Computed values

Formula, Space group, System, Theory, Remark, Result, experimental value
wurtzite InSb, P63mc, -, r²SCAN, -, "softest optical mode frequency at q = 0 (negative if unstable) 31.56 1/cm; lattice thermal conductivity at 300 K, averaged over x, y and z 13.11 W/m·K; phonon thermal conductivity perpendicular to the c-axis at 300 K 12.96 W/m·K; lattice thermal conductivity in the c direction at 300 K 13.42 W/m·K; directionally averaged lattice thermal conductivity at 300 K without isotope scattering 13.18 W/m·K", "InSb (F-43m): thermal conductivity 18 W/(m K) (1e+17 carriers per cm³, 273 K, n-type); InSb (cubic, F-43m): thermal conductivity 0.17 W/(cm K) (300 K); InSb (sphalerite, F-43m): thermal conductivity 16 W/(m K) (300 K)"
TaSi, I41md, -, RPA@r²SCAN, -, E_f -0.11 eV per atom, -
tetragonal FeOPdTe, No. 129, at 1.5 gigapascals, MACE-MPA-0 (machine-learned potential), doubtful: this method may have relaxed the cell to another structure than the given one, mean atomic volume 17.2 Å³ per atom, -
orthorhombic B2GaInN4, No. 38, uniaxial strain ε = +1.2% along [010], r²SCAN, -, lattice parameter along the a axis 2.872 Å; unit-cell edge length b 5.880 Å; c-axis length 8.844 Å; mass per unit volume 5.830 g/cm³; mean nearest-neighbour distance 1.731 Å; shortest bond length from B to its first coordination sphere 1.580 Å, -
monoclinic Cs2S3Si, No. 12, uniaxial strain ε = -2.25% along [010], r²SCAN, -, lattice parameter along the a axis 13.86 Å; unit-cell edge length b 7.049 Å; c-axis length 10.07 Å; mass per unit volume 3.242 g/cm³; mean nearest-neighbour distance 2.575 Å; shortest bond length from Cs to its first coordination sphere 3.483 Å, -
monoclinic AsCl2F, No. 8, -, HSE06+D3(BJ), doubtful: it relaxed to a cell whose proportions differ from the given one's by over 8%, K0 7 GPa, -
3R-niobium diselenide, No. 160, uniaxial strain ε = -1% along [11-20], LDA, -, mean atomic volume 20.2 Å³ per atom, unstrained NbSe2 (R3m): volume 21.62 Å³/atom (diffraction)
Na4OBrI, I4mm, -, GGA-PBEsol, -, softest optical mode frequency at q = 0 (negative if unstable) 57.00 1/cm; direction-averaged optical dielectric constant 3.311; orientationally averaged refractive index in the long-wavelength limit 1.820; birefringence (ne − no) -0.007, -
trigonal Co4FeNi, No. 156, -, AM05, -, electronic density of states near the Fermi level (within about 0.2 eV) 1.093 states/eV per atom; near-EF spin polarization -66.50 %; largest atomic spin magnetic moment 2.404 μ_B, -
orthorhombic PdSb2 (palladium diantimonide), No. 58, uniaxial strain ε = +1.2% along [010], PBEsol+DMFT, -, calculated E_gap 0.00 eV, "unstrained PdSb2 (Pa-3): band gap 0 eV (a metal, no gap)"
trigonal Mo2NiRu3, No. 156, "+2.25% shear, axes [11-20] and [1-100]", r²SCAN+rVV10, -, electronic density of states near the Fermi level (within about 0.2 eV) 1.002 states/eV per atom; E(ε) − E(0) 1.874 meV per atom; shear component of the stress tensor 2.021 GPa, -
Rb2I2BrCl, Cm, -, r²SCAN, -, lattice parameter along the a axis 23.30 Å; unit-cell edge length b 4.759 Å; c-axis length 4.738 Å; mass per unit volume 3.415 g/cm³; mean nearest-neighbour distance 3.085 Å; β (conventional cell) 90.98 deg, -
rhombohedral Al3As8B2Ga3, No. 160, -, GFN1-xTB (tight binding), -, mean atomic volume 20.3 Å³ per atom, -
K2LiSb, R3m, -, PET-OMat-S (machine-learned potential), -, Voigt–Reuss–Hill shear modulus 7.96 GPa; Young's modulus (Voigt–Reuss–Hill average) 18.89 GPa; elastic stiffness constant C11 33.03 GPa; elastic stiffness constant C12 9.01 GPa; elastic stiffness constant C13 4.52 GPa; elastic stiffness constant C33 8.60 GPa, -
monoclinic Ca4ClF7, No. 6, -, r²SCAN, -, E_f -3.95 eV per atom, -
Cu3SbTe4, C2/m, -, GGA-PBEsol, -, electronic density of states near the Fermi level (within about 0.4 eV) 0.418 states/eV per atom; highest Γ-point phonon frequency of the simulation cell 204.5 1/cm, -
orthorhombic AlMn3Si2, No. 65, same cell size and shape as Mn3Ga2Al, HSE06, -, electronic density of states near the Fermi level (within about 0.2 eV) 0.472 states/eV per atom; near-EF spin polarization -40.74 %; largest atomic spin magnetic moment 4.239 μ_B, -
T-yttrium niobate, -, "(001) plane strained biaxially by +2.4%, remaining dimensions unchanged", r²SCAN-L, -, E(ε) − E(0) 14.27 meV per atom; ⟨σ∥⟩ (tension positive) 7.905 GPa, -
cubic AsLa4, No. 221, -, GGA-PBEsol, -, electronic density of states near the Fermi level (within about 0.2 eV) 1.878 states/eV per atom; Voigt–Reuss–Hill shear modulus 14.00 GPa; Young's modulus (Voigt–Reuss–Hill average) 37.79 GPa; elastic stiffness constant C11 95.69 GPa; elastic stiffness constant C12 15.04 GPa; elastic stiffness constant C44 5.58 GPa, -
tetragonal GaInLi2S4, No. 82, -, SCAN, -, calculated E_gap 3.05 eV, -
hexagonal Cu2LaNi3, No. 191, -, MACE-MPA-0 (machine-learned potential), -, softest optical mode frequency at q = 0 (negative if unstable) 52.62 1/cm, -
monoclinic HgMgS3Zn, No. 8, -, GGA-PBEsol, -, reciprocal of the direction-averaged inverse hole effective mass 0.385 m0; Voigt–Reuss–Hill shear modulus 21.03 GPa; Young's modulus (Voigt–Reuss–Hill average) 56.89 GPa; Hill-averaged Poisson ratio 0.353; vL (polycrystal) 4.380 km/s, -
orthorhombic In3Zr5, No. 65, same cell size and shape as Ti5In3, r²SCAN, -, softest optical mode frequency at q = 0 (negative if unstable) 69.41 1/cm, -
orthorhombic Al5As6In, No. 21, -, r²SCAN, -, E_f -0.59 eV per atom, -